Computed values

Crystal & Symmetry & System & Method & Result & lab value \\
\hline
orthorhombic TaSb$_2$BiO$_{10}$ & #38 & - & PET-OMat-S (machine-learned potential) & wavenumber of the lowest-lying optical phonon at the Brillouin zone centre (negative if imaginary) 60.78 cm-1 & - \\
rhombohedral HfGeO$_4$ & #166 & - & MACE-MPA-0 (machine-learned potential) & bulk modulus B$_0$ 219 GPa & HfGeO4 (I41/a): bulk modulus = 242 GPa (high-pressure angle-dispersive powder X-ray diffraction) \\
MgGeI$_4$ & - & ultrathin sheet, on the lattice of CdGeI4 & HSE06 & calculated bandgap energy 3.15 eV & - \\
rhombohedral FeNi & #166 & - & PBEsol & calculated density 8.846 g/cc; ⟨d$_{NN}$⟩ 2.470 angstrom; unit-cell edge length a 2.470 angstrom; length of lattice vector c 12.21 angstrom; average distance from the Fe site to its 12 nearest neighbors 2.477 angstrom & FeNi (tetrataenite, P4/mmm): density = 8.28 g/cm³ \\
monoclinic V$_3$Se$_4$ & #12 & +2% biaxial strain in the (001) plane, other dimensions held & PBE & magnetic moment per atom 0.29 μB per atom & - \\
cubic ZrSiO$_4$ & #216 & - & PBEsol & m$_e$* 0.67 m0 & - \\
In5GaN6 & P31m & - & GFN1-xTB (tight binding) & elastic modulus C$_{44}$ 25.67 GPa; VRH Poisson's ratio 0.325; empirical-model Hv 4.805 GPa; polycrystalline longitudinal sound velocity 4.484 km/s; shear sound speed (polycrystalline) 2.284 km/s; θ$_D$ from elastic constants 299.2 K & - \\
L12 Pd$_3$Sn & #221 & -0.5% uniaxial strain along [111] & PBE & volume 16.8 Å³ per atom & unstrained Pd3Sn (Pm-3m): volume = 15.61 Å³/atom (diffraction) \\
rhombohedral AlBN$_2$ & #160 & -2% biaxial strain in the (0001) plane & SevenNet-l3i5 (machine-learned potential) & wavenumber of the lowest-lying optical phonon at the Brillouin zone centre (negative if imaginary) 277.0 cm-1 & - \\
hexagonal LiI & #186 & -1.2% biaxial strain in the (0001) plane & PBE & static ε$_r$ 5.1 & unstrained LiI (Fm-3m): static permittivity = 16.85 \\
cubic SrEuTi$_2$O$_6$ & #225 & at 12 GPa & PBEsol & volume 11.1 Å³ per atom & - \\
monoclinic ordered Ta$_{0.875}$Nb$_{0.125}$C & #12 & +1% biaxial strain in the (001) plane & PBE & unit-cell edge length a 20.98 angstrom; lattice constant b 3.195 angstrom; length of lattice vector c 5.449 angstrom; calculated density 13.29 g/cc; ⟨d$_{NN}$⟩ 2.239 angstrom; shortest Nb–neighbor distance in the first coordination shell 2.257 angstrom & - \\